Task: estimate the r2SCAN meta-GGA result for AlV<sub>4</sub>GeC<sub>2</sub> in Pmma, orthorhombic.
Answer: formation energy -0.56 eV per atom

Task: estimate the r2SCAN meta-GGA result for the titanium aluminum boride Ti<sub>2</sub>AlB<sub>2</sub> in P6<sub>3</sub>/mmc, hexagonal.
Answer: phonon-limited resistivity at 300 K along the best direction in r2SCAN 11.66 μΩ cm, ratio of the highest to the lowest resistivity by direction in r2SCAN 3.53, phonon-limited resistivity at 77 K by Ziman's formula in r2SCAN 0.90 μΩ cm, rise of the phonon-limited resistivity with temperature at 300 K 0.44 % per K, Drude lifetime of the electrons at 300 K in r2SCAN 21.6 fs and plasma energy in r2SCAN 3.85 eV

Task: estimate the r2SCAN meta-GGA result for Ni<sub>2</sub>KPo<sub>2</sub> in I4/mmm, tetragonal.
Answer: density 7.33 g/cm³, energy above competing phases 173 meV/atom, cohesive energy 3.12 eV/atom and states at Fermi level 0.33 per eV per atom

Q: What does derived from HSE06 and from r²SCAN's bands fitted to HSE06's (with spin-orbit coupling) give for lead chloride iodide in Pnma, orthorhombic (temperature: 300, bands: hse06, carriers: holes, doping: 19)?
A: The theoretical band gap with spin-orbit coupling is 2.77 eV.

Q: What does a calculation of effective masses (r²SCAN on HSE06+D3's structure, without spin-orbit coupling) give for HfSeS in R3m, rhombohedral?
A: The hole mass in the lightest direction is 0.33 mₑ, the hole mass in the heaviest direction is 1.61 mₑ, the holes' distance to the next band at their edge is 0.00 eV, the electrons' least distance to the next band, among the states near their edge is 2.94 eV and the holes' least distance to the next band, among the states near their edge is 0.00 eV.

Task: estimate the r²SCAN, for the best-conducting or the mean polarisation result for Li5Pt2P2 in R-3m (wavelength: 633, thickness: 10).
Answer: energy of the lowest plasmon for the best-conducting or the mean polarisation 18.19 eV

Q: What does r²SCAN+rVV10 give for CaAu4Cd2 in I4/mmm?
A: The volume is 19.9 Å³ per atom.

Task: estimate the r²SCAN+rVV10 result for CaCuSi in P63/mmc.
Answer: volume 19.9 Å³ per atom

Task: estimate the r²SCAN+rVV10 result for Cu4TiTe4 in P-43m.
Answer: mean electron effective mass 2.76 electron masses

Q: What does optB86b-vdW give for TeSe<sub>5</sub> in C2, monoclinic?
A: The density is 5.47 g/cm³ and the energy above competing phases is 4 meV/atom.

Task: estimate the r²SCAN+rVV10 result for Y<sub>3</sub>C<sub>4</sub>Br<sub>2</sub> in C2/m, monoclinic.
Answer: mean plasma frequency within the layers 4.08 eV

Task: estimate the r²SCAN with independent particles and HSE06's gap, where absorption reaches 1 per μm result for tin tungstate in P2<sub>1</sub>3, cubic.
Answer: photon energy at which absorption reaches 1 per μm 4.74 eV

Q: What does r2SCAN meta-GGA give for the barium indium germanide BaIn<sub>6</sub>Ge<sub>2</sub> in P4/mmm, tetragonal?
A: The share of sunlight that a flat surface absorbs is 24 %, the plasmonic quality −ε1/ε2 at 532 nm is 0.88, the reflectance at 532 nm is 73 %, the transmittance of daylight through a film 10 nm thick is 16 % and the contrast of the reflectance between polarisations at 532 nm is 8 points.

Q: What does r2SCAN meta-GGA give for the Zr-Nb-Ga compound Zr<sub>3</sub>NbGa<sub>2</sub> in P-3m1, trigonal?
A: The phonon-limited resistivity at 300 K along the best direction in r2SCAN is 45.53 μΩ cm, the ratio of the highest to the lowest resistivity by direction in r2SCAN is 2, the phonon-limited resistivity at 77 K by Ziman's formula in r2SCAN is 11.18 μΩ cm, the rise of the phonon-limited resistivity with temperature at 300 K in r2SCAN is 0.357 % per K, the Drude lifetime of the electrons at 300 K in r2SCAN is 6.7 fs and the plasma energy in r2SCAN is 3.26 eV.

Task: estimate the HSE06 hybrid DFT result for titanium oxyfluoride in Pm, monoclinic.
Answer: volume 14.0 Å³ per atom

Task: estimate the r²SCAN+rVV10 result for Sc<sub>2</sub>Sr<sub>3</sub>O<sub>5</sub>I<sub>2</sub> in Cmcm, orthorhombic.
Answer: electrons' least distance to the next band, among the states near their edge 0.12 eV, holes' least distance to the next band, among the states near their edge 0.00 eV, distance from the electrons' edge to the other spin's 0.00 eV, distance from the holes' edge to the other spin's 0.00 eV, mean mass of the heavier carrier 1.22 mₑ and ratio of the heavier carrier's mean mass to the lighter one's 1.39

Q: What does DD-RSH-CAM with spin-orbit coupling give for Cs<sub>2</sub>NO<sub>2</sub>Cl in Pmm2, orthorhombic?
A: The theoretical excess of the least direct gap over the band gap by DD-RSH-CAM is 0.00 eV.

Q: What does HSE06 hybrid DFT give for the copper tantalum chloride CuTaCl<sub>6</sub> in R-3, rhombohedral?
A: The theoretical least direct gap is 2.23 eV.

Q: What does r²SCAN, harmonic give for Ca<sub>4</sub>SiO<sub>6</sub> in R-3c, rhombohedral (element: Ca)?
A: The lowest optical phonon at Γ (negative if imaginary) by r2SCAN is 118 cm⁻¹, the highest phonon at Γ without the LO shift by r2SCAN is 651 cm⁻¹, the lowest phonon among the waves that double the cell (negative if imaginary) by r2SCAN is 94 cm⁻¹, the most imaginary phonon (negative, or 0 if there is none) by r2SCAN is 0 cm⁻¹, the top of the phonon spectrum by r2SCAN is 727 cm⁻¹ and the mean phonon frequency by r2SCAN is 361 cm⁻¹.

Task: estimate the r²SCAN+rVV10 result for BaPdBi in P63/mmc.
Answer: volume 31.2 Å³ per atom

Q: What does HSE06 hybrid DFT give for Ba2PI in R-3m?
A: The theoretical least direct gap is 1.91 eV.

Task: estimate the PBEsol, quasi-harmonic to first order result for the rubidium erbium oxide RbErO<sub>2</sub> in R-3m, rhombohedral.
Answer: mean linear thermal expansion from 300 to 1000 K by PBEsol 14.1 10⁻⁶/K, mean linear thermal expansion at 300 K by PBEsol 13.1 10⁻⁶/K and mean Grüneisen parameter at 300 K by PBEsol 1.58

Task: estimate the DFT (PBEsol) result for Sr2InGe2 in P4/mbm.
Answer: net magnetic moment 0.00 μB per atom

Task: estimate the DFT (PBEsol) result for the barium tantalum niobium oxide BaTaNbO<sub>6</sub> in P-6, hexagonal.
Answer: mean linear thermal expansion at 300 K in the full quasi-harmonic approximation by PBEsol 4.8 10⁻⁶/K and share of the other modes' expansion at 300 K that stiffening modes cancel, by PBEsol 33 %

Task: estimate the r²SCAN+rVV10 result for Cr<sub>2</sub>SeSBr<sub>2</sub> in Pmm2, orthorhombic.
Answer: density-of-states mass of the electrons 2.70 mₑ, electron mass in the lightest direction 0.20 mₑ, electron mass in the heaviest direction 23.71 mₑ, electrons' distance to the next band at their edge 0.19 eV, density-of-states mass of the holes 1.26 mₑ and hole mass in the lightest direction 0.24 mₑ

Q: What does r2SCAN meta-GGA give for the manganese iron boride Mn<sub>2</sub>Fe<sub>3</sub>B<sub>4</sub> in Immm, orthorhombic?
A: The net magnetic moment is 1.35 μB per atom.

Q: What does r2SCAN meta-GGA give for lead(II) bromide in P4<sub>2</sub>/mnm, tetragonal?
A: The volume is 38.6 Å³ per atom.
Experiment gives PbBr2 (Pnma) a volume of 30.32 Å³/atom (diffraction).

Task: estimate the r2SCAN meta-GGA result for MgBC in P63/mmc.
Answer: formation energy 0.01 eV per atom

Q: What does DFT (PBE) give for the Sr-Y-Sn compound SrYSn<sub>6</sub> in P4/mmm, tetragonal?
A: The net magnetic moment is 0.00 μB per atom.

Q: What does r²SCAN with spin-orbit coupling give for RbNaGa2As2 in P-6m2?
A: The inversion energy by r2SCAN (negative if inverted) is -0.01 eV.

Q: What does time-dependent LDA give for PtB in P63/mmc?
A: The main peak of electron energy loss by TDDFT is 29.5 eV.

Q: What does HSE06 hybrid DFT give for Zr<sub>2</sub>PNI<sub>2</sub> in P2<sub>1</sub>/m, monoclinic?
A: The theoretical least direct gap is 1.21 eV.